tin mercury selenide (Sn2HgSe3) (space group C2/c, #15) / DFT-HSE06 / theoretical widest gap near the Fermi level: 0.726 eV / theoretical gap between filled and empty levels: 0.726 eV
rock-salt YN (space group Fm-3m, #225), Pt replacing Y (PtY), substitution level 1/16 / DD-RSH-CAM / theoretical widest gap near the Fermi level: 0.288 eV / theoretical gap between filled and empty levels: 0.000 eV / net spin moment of the cell: 1 μB / largest spin moment on one atom: 0.712 μB; vs experiment: undoped YN (Fm-3m): band gap 1.5 eV
Bi4STe5 (space group P1), Sb substituting for Te (site 5 of 5), 1 in 15 / HSE06+D3(BJ) / theoretical widest gap near the Fermi level: 0.442 eV / theoretical gap between filled and empty levels: 0.000 eV
ramsdellite TiO2 (space group Pnma), Hf substituting for Ti, 1 in 8 / GFN1-xTB (tight binding) / theoretical widest gap near the Fermi level: 1.922 eV / theoretical gap between filled and empty levels: 1.922 eV; vs experiment: undoped TiO2 (anatase, I41/amd): band gap 3.3 eV (approximate value)
H3OBr, neutral Br vacancy (VBr) in a sheet, 35-atom host supercell / DFT-PBEsol / theoretical widest gap near the Fermi level: 3.248 eV / theoretical gap between filled and empty levels: 0.976 eV
lanthanum tin oxide (La2Sn2O7) (space group Fd-3m, #227), Br replacing O (BrO) (next to 4 La), substitution level 1/28 / DFT-HSE06 / theoretical widest gap near the Fermi level: 3.717 eV / theoretical gap between filled and empty levels: 0.000 eV; vs experiment: undoped La2Sn2O7 (pyrochlore, Fd-3m): band gap 4.5 eV
Na2LiRhCl6 (space group R3), neutral Na vacancy (site 1 of 2), 30-atom cell / DFT-HSE06 / theoretical widest gap near the Fermi level: 1.731 eV / theoretical gap between filled and empty levels: 0.520 eV / net spin moment of the cell: 1 μB / largest spin moment on one atom: 0.700 μB
Al2SiS (space group I-42d, #122), Se replacing S (SeS), doped with 10% selenium / DD-r²SCANH / theoretical widest gap near the Fermi level: 1.941 eV / theoretical gap between filled and empty levels: 1.941 eV
SiO2 (space group Cc, #9) / revPBE0 / theoretical widest gap near the Fermi level: 8.385 eV / theoretical gap between filled and empty levels: 8.385 eV; vs experiment: SiO2 (amorphous, fused silica): band gap 9.0 eV (298 K)
TiN3Cl3 (space group P-1, #2) / HSE06+D3(BJ) / theoretical widest gap near the Fermi level: 3.646 eV / theoretical gap between filled and empty levels: 3.646 eV
RuAl2 intermetallic (space group I4/mmm, #139) / HISS / theoretical widest gap near the Fermi level: 0.752 eV / theoretical gap between filled and empty levels: 0.752 eV; vs experiment: RuAl2 (Fddd): band gap 0.3 eV (polycrystal, 95% dense, Arrhenius fit of resistivity above 500 K)
Ga3P2As (space group P63mc), In substituting for Ga (next to 1 As and 3 P), 1 in 24 / MN15 / theoretical widest gap near the Fermi level: 3.183 eV / theoretical gap between filled and empty levels: 3.183 eV
scheelite HfGeO4, Sr replacing Hf (SrHf), substitution level 1/4 / DFT-HSE06 (remark: doubtful: the cell isn't fully relaxed) / theoretical widest gap near the Fermi level: 4.462 eV / theoretical gap between filled and empty levels: 0.535 eV / net spin moment of the cell: 2 μB / largest spin moment on one atom: 0.391 μB
ordered ZrS1.75Se0.25 (space group P3m1, #156), Hf replacing Zr (HfZr) (site 2 of 4), substitution level 1/12 / HSE06+D3(BJ) / theoretical widest gap near the Fermi level: 1.240 eV / theoretical gap between filled and empty levels: 1.240 eV
gallium telluride (Ga2Te5) (space group I4/m, #87) / SCAN+rVV10 / theoretical widest gap near the Fermi level: 1.171 eV / theoretical gap between filled and empty levels: 1.171 eV; vs experiment: Ga2Te5 (I4/m): smallest direct gap 1.36 eV (film, optical absorption corrected for scattering)
β-Ga2Se3 (space group Cc), Cu substituting for Ga (site 2 of 2), 1 in 12 / DFT-r2SCAN / theoretical widest gap near the Fermi level: 1.482 eV / theoretical gap between filled and empty levels: 0.000 eV; vs experiment: undoped Ga2Se3 (β, Cc): band gap 1.96 eV (300 K, indirect, electroabsorption)
Mg3Cd3STe5 (space group P3m1), neutral S vacancy, 48-atom cell / PBE0 / theoretical widest gap near the Fermi level: 1.863 eV / theoretical gap between filled and empty levels: 1.863 eV
cadmium mercury sulfide (CdHg5S6) (space group P1, #1) / DD-PBE0 / theoretical widest gap near the Fermi level: 2.056 eV / theoretical gap between filled and empty levels: 2.056 eV
orthorhombic SnS (space group Pnma, #62), Se replacing Sn (SeSn), substitution level 1/16 / DFT-PBEsol (remark: doubtful: it relaxed to a cell whose proportions differ from the given one's by over 8%) / theoretical widest gap near the Fermi level: 0.409 eV / theoretical gap between filled and empty levels: 0.409 eV; vs experiment: undoped SnS (alpha-SnS, orthorhombic Pnma): band gap 1.05 eV
Hf2SnGeO8 (space group C2/m, #12), neutral Hf vacancy (VHf), 36-atom host supercell / DFT-HSE06 (remark: doubtful) / theoretical widest gap near the Fermi level: 1.948 eV
wolframite-type NiMoO4 (space group P2/c, #13), Pb replacing Ni (PbNi), substitution level 1/4 / r²SCANh (remark: not the ground state) / theoretical widest gap near the Fermi level: 1.972 eV / theoretical gap between filled and empty levels: 1.972 eV / net spin moment of the cell: 6 μB / largest spin moment on one atom: 1.744 μB; vs experiment: undoped NiMoO4 (P2/c): band gap 1.7 eV (polycrystal, 295 K, optical reflectance edge)
YAgSSe (space group Cmm2, #35), neutral S antisite on the Se site (SSe), 32-atom host supercell / DFT-HSE06 / theoretical widest gap near the Fermi level: 1.914 eV / theoretical gap between filled and empty levels: 1.914 eV
cadmium mercury selenide (Cd6HgSe7) (space group R3m, #160), neutral Se vacancy (VSe) (site 4 of 7), 42-atom host supercell / PBEsol+D3(BJ) / theoretical widest gap near the Fermi level: 0.449 eV / theoretical gap between filled and empty levels: 0.449 eV
Cd4SSeTe2 (space group I-42m), As substituting for S, 1 in 4 / DFT-HSE06 / theoretical widest gap near the Fermi level: 1.134 eV / theoretical gap between filled and empty levels: 0.000 eV